crystal & symmetry & system & theory & remark & result & expt. \\
\hline
Janus SnSSe & P3m1 & +1.2% biaxial strain in the (0001) plane & PBE+D3(BJ) & - & ΔE vs. the undeformed cell 2.672 meV per atom; avg. in-plane stress (+ = tension) 1.452 GPa & - \\
monoclinic ordered Ga₀.₅Al₀.₅As₀.₇₅Sb₀.₂₅ & Pm, monoclinic & with the lattice vectors of Ga₂Al₂P₃Sb & DFT-r2SCAN & without LO-TO splitting & highest phonon wavenumber at q = 0 (without LO–TO splitting) 405 cm-1 & - \\
monoclinic CoFe₇ & P2/m, monoclinic & (100) plane strained biaxially by +0.8% & MEAM (force field) & - & V/N 11.8 Å³/atom & - \\
monoclinic ordered RuNiSi₀.₅Ge₁.₅ & Pm, monoclinic & - & DFT-PBEsol & - & avg. NN distance at the Ru site (10 neighbors) 2.635 angstrom & - \\
elpasolite caesium silver indium chloride & - & at 2 GPa & GLLB-SC & - & calculated band-gap energy 2.33 eV & - \\
monoclinic WSnO₅ & Pm, monoclinic & (010) plane strained biaxially by +0.75% & DFT-r2SCAN & - & ΔE vs. the undeformed cell 1.327 meV per atom; avg. in-plane stress (+ = tension) 2.459 GPa & - \\
Bi2Rh2O7 & Fd-3m & - & LAK & - & V/N 12.8 Å³/atom & - \\
rhombohedral HgPbSe₂ & R3̄m, rhombohedral & at 3 GPa & MACE-MPA-0 (machine-learned potential) & - & V/N 25.5 Å³/atom & - \\
rhombohedral Hf₅CN₄ & R3̄m, rhombohedral & (0001) plane strained biaxially by +1.5% & DFT-PBE & - & V/N 12.1 Å³/atom & - \\
hexagonal WOSe & P6̄m2, hexagonal & uniaxial [0001] strain of -4.5% & rev-vdW-DF2 & - & average Poisson strain 0.335 % & - \\
RbF & Pm-3m & - & SevenNet-0 (machine-learned potential) & - & V/N 20.7 Å³/atom & RbF (Fm-3m): volume 22.43 Å³/atom (diffraction) \\
hexagonal Pb₂W & P6₂22, hexagonal & with the lattice vectors of WSn₂ & DFT-r2SCAN & - & nearest-neighbor distance averaged over all atoms 2.903 angstrom; avg. NN distance at the Pb site (10 neighbors) 2.967 angstrom & - \\